Computed values

Al2InGa3Sb6 (aluminum indium gallium antimonide) (Cm, #8), neutral In-on-Sb antisite defect (site 3 of 4), supercell size: 36 atoms / r2SCAN+D4 / calculated widest gap near the Fermi level 0.275 eV / calculated gap between filled and empty levels 0.000 eV
SnAsSe3, sheet / HSE / calculated widest gap near the Fermi level 1.165 eV / calculated gap between filled and empty levels 1.165 eV
TaNbO5 (tantalum niobium oxide) (Pm, #6), Hf on the Ta site, substituted fraction x = 1/4 / HSEsol / calculated widest gap near the Fermi level 2.862 eV / calculated gap between filled and empty levels 0.000 eV
Al2PAs (P-4m2) / HSE / calculated widest gap near the Fermi level 1.930 eV / calculated gap between filled and empty levels 1.930 eV
Sn4S5Se3 (P3m1) / HSE / calculated widest gap near the Fermi level 1.280 eV / calculated gap between filled and empty levels 1.280 eV [experiment: SnS1.25Se0.75 (alloy, P-3m1): optical gap 1.71 eV (300 K, piezoreflectance)]
Ge1 O8 Si1 Sn2 (Immm, #71), P on the O site (next to 1 Ge, 1 Si and 1 Sn), substituted fraction x = 1/16 / DFT-LDA (remark: doubtful) / calculated widest gap near the Fermi level 0.283 eV
Ga2 Nb1 O8 Sb1 (Cm, #8), neutral O vacancy defect (site 8 of 8), supercell size: 36 atoms / DFT-LDA / calculated widest gap near the Fermi level 1.489 eV / calculated gap between filled and empty levels 0.996 eV
As1 Ga3 P2 (Cm, #8), Hg on the Ga site (site 6 of 6), with 16.7% mercury / GGA-PBE / calculated widest gap near the Fermi level 0.371 eV / calculated gap between filled and empty levels 0.000 eV
ordered In0.75Al0.25N (P3m1, #156), neutral In-on-Al antisite defect, supercell size: 32 atoms / HSE06@PBE / calculated widest gap near the Fermi level 1.201 eV / calculated gap between filled and empty levels 1.201 eV
ZrO2 (zirconium oxide) (P4_2/nmc, #137), neutral Zr interstitial, supercell size: 24 atoms / DFT-LDA / calculated widest gap near the Fermi level 1.907 eV / calculated gap between filled and empty levels 1.267 eV [experiment: undoped ZrO2 (tetragonal, P42/nmc): band gap 5.8 eV]
orthorhombic LaTaO4, Ru on the Ta site, substituted fraction x = 1/4 / HSE06@PBE (remark: doubtful) / calculated widest gap near the Fermi level 2.394 eV
HfWO5 (hafnium tungsten oxide) (Pmma, #51), Ta on the W site, substituted fraction x = 1/4 / GGA-PBE / calculated widest gap near the Fermi level 0.833 eV / calculated gap between filled and empty levels 0.000 eV
ordered In0.5Ga0.5S (P6_3mc, #186), Pb on the Ga site, with 12.5% lead / PBE+D3(BJ) / calculated widest gap near the Fermi level 0.234 eV / calculated gap between filled and empty levels 0.000 eV
Ba3 O5 Si1 (I4/mcm, #140) / HSEsol / calculated widest gap near the Fermi level 4.828 eV / calculated gap between filled and empty levels 4.828 eV
Zn2GaAl3O8 (zinc gallium aluminum oxide) (P1, #1), neutral Al-on-Zn antisite defect (site 1 of 2), supercell size: 28 atoms / GGA-PBEsol / calculated widest gap near the Fermi level 2.598 eV / calculated gap between filled and empty levels 0.000 eV
calcite-type NaNO3 / GGA-PBE / calculated widest gap near the Fermi level 3.087 eV / calculated gap between filled and empty levels 3.087 eV
ordered Mg0.5Zn0.5Te (P-4m2, #115) / PBE+D3 / calculated widest gap near the Fermi level 1.527 eV / calculated gap between filled and empty levels 1.527 eV
WMoS2Se2 (P3m1), neutral Mo-on-Se antisite (next to 3 Mo), under -1.5% of biaxial strain in the (0001) plane, 24-atom cell / HSEsol / calculated widest gap near the Fermi level 0.592 eV / calculated gap between filled and empty levels 0.592 eV / net spin moment of the cell 2 μB / largest spin moment on one atom 1.916 μB [experiment: WMoS2Se2 (alloy, P63/mmc): optical gap 1.74 eV (nanostructure, UV-Vis absorbance)]
Ag5HgSbO6 (P-31c), neutral Sb-on-Ag antisite (3-fold site), 26-atom cell / r2SCANh / calculated widest gap near the Fermi level 0.583 eV / calculated gap between filled and empty levels 0.131 eV
H2 Ni1 O2 (P-3m1, #164), neutral H vacancy defect, supercell size: 45 atoms / rev-vdW-DF2 / calculated widest gap near the Fermi level 0.616 eV / calculated gap between filled and empty levels 0.000 eV [experiment: H2 Ni1 O2 (P-3m1): optical gap 3.7 eV (approximate, p-type, discharged electrode material, optical absorption)]
Cs1 O8 P2 Sb1 (P-3, #147), N on the O site (4-fold site), with 12.5% nitrogen / r²SCAN (remark: doubtful) / calculated widest gap near the Fermi level 2.689 eV
beta-cristobalite SiO2 (I-42d), under +1% of biaxial strain in the (001) plane / GGA-PBE / calculated widest gap near the Fermi level 5.714 eV / calculated gap between filled and empty levels 5.714 eV [experiment: unstrained SiO2 (phase not stated): band gap 8.6 eV (bulk)]
Ge1 Si5 (Imm2, #44) / GGA-PBEsol / calculated widest gap near the Fermi level 0.530 eV / calculated gap between filled and empty levels 0.530 eV
NaLuS2 (R-3m), K substituting for Na, 1 in 7 / GGA-PBE / calculated widest gap near the Fermi level 2.322 eV / calculated gap between filled and empty levels 2.322 eV
Ge1 Se2 (I-42d, #122), neutral O interstitial defect, supercell size: 24 atoms / HSE06@PBE / calculated widest gap near the Fermi level 2.379 eV / calculated gap between filled and empty levels 2.379 eV [experiment: undoped Ge1 Se2 (P21/c): band gap 2.74 eV (at an unstated temperature)]
I1 Li1 O1 Pb1 (C2/m, #12) / LAK / calculated widest gap near the Fermi level 2.875 eV / calculated gap between filled and empty levels 2.875 eV
Pb2ZrTiO6 (lead zirconium titanium oxide) (P4mm, #99), P on the O site (next to 1 Zr), with 8.33% phosphorus / GGA-PBEsol (remark: doubtful: the moment doesn't fit the electron count, so bands are partly filled on this k-mesh) / calculated widest gap near the Fermi level 1.148 eV / calculated gap between filled and empty levels 0.000 eV
LuAl3O6 (lutetium aluminum oxide) (R3, #146), neutral Al vacancy defect (site 1 of 3), supercell size: 40 atoms / GGA-PBE / calculated widest gap near the Fermi level 4.734 eV / calculated gap between filled and empty levels 0.318 eV
2H-SnS2, Se on the S site, substituted fraction x = 1/18 / HSE06@PBE / calculated widest gap near the Fermi level 2.083 eV / calculated gap between filled and empty levels 2.083 eV [experiment: SnS2 (P-3m1): band gap 2.1 eV (n-type)]
In7P5As2 (Cm) / PBE0@PBE / calculated widest gap near the Fermi level 1.548 eV / calculated gap between filled and empty levels 1.548 eV
Mo1 Se2 Te2 W1 (P3m1, #156), neutral Te-on-Se antisite defect (site 1 of 4), supercell size: 48 atoms / HSE06@PBE / calculated widest gap near the Fermi level 0.714 eV / calculated gap between filled and empty levels 0.714 eV
Cd1 Ge1 Li2 Se4 (I-42m, #121), In on the Cd site, substituted fraction x = 1/5 / WC / calculated widest gap near the Fermi level 1.142 eV / calculated gap between filled and empty levels 0.000 eV [experiment: undoped Cd1 Ge1 Li2 Se4 (orthorhombic): band gap 2.5 eV]